Simulation summary

When a (001)-cut slab of Pt2Mo (about 12 Å thick, with palladium in place of the outermost platinum) is calculated with PBE, the density of states within about 0.2 eV of the Fermi energy is 0.916 states/eV per atom.

Experimentally, CrAgS2 (R3m) has an ordered moment of 2.66 μB (for Cr, 1.5 K, neutron powder diffraction). When CrAgS2 in R3m is calculated with r2SCAN, the largest atomic spin magnetic moment is 3.048 Bohr magnetons.

When the (010) facet of AuSe in C2/m (3.7 Å thick film) is calculated with PBE, the density of states within about 0.2 eV of the Fermi energy is 0.215 states/eV per atom.

We ran PBE on the (010) surface of YTaSi2 in Pmc21 (5.3 Å film) (remark: doubtful: it includes the strain energy of another functional's geometry) and found that its E_surf is 1.53 J/m^2.

When the (010) facet of GeSi4C in Imm2 (3.7 Å thick film) is calculated with r2SCAN, the computed band gap is 0.00 eV.

When a neutral Zn-on-Cd antisite (site 1 of 2) in Mg2Cd2ZnTe5 in Cm (30-atom cell) is calculated with r2SCAN, the average outward displacement of the defect's nearest neighbors is -0.153 Å and the largest displacement of a host atom is 0.160 Å.

We ran PBE+D3(BJ) on ZrHf2Se6 in C2/m and found that its computed smallest direct gap is 0.310 eV.

When the (100) surface of TaW2 in Fmmm (4.8 Å film) is calculated with PBE, the computed band gap is 0.00 eV.

We ran HSE06@PBE on the (11-20) surface of CaHfO2F2 in R3m (3.7 Å film) and found that its VBM depth below vacuum is 7.05 eV.

When In (I4/mmm) is measured, the work function is 4.16 eV. When the (0001) facet of hcp In (10.5 Å thick film) is calculated with r2SCAN, the vacuum work function is 3.80 eV.

In the lab, undoped ZrO2 (tetragonal, P42/nmc) shows a band gap of 5.8 eV. We ran PBEsol on P substituting for O in ZrO2 in P42/nmc (12.5% P) and found that its computed widest DOS gap near the Fermi level EF is 1.413 eV and its computed energy separation between the highest filled and lowest empty states is 0.000 eV.

When a neutral missing Ta atom (site 1 of 2) in Ta4ZrC5 in C2/m (30-atom cell, μi = μi(pure element)) is calculated with r2SCAN, the formation energy is 4.53 eV.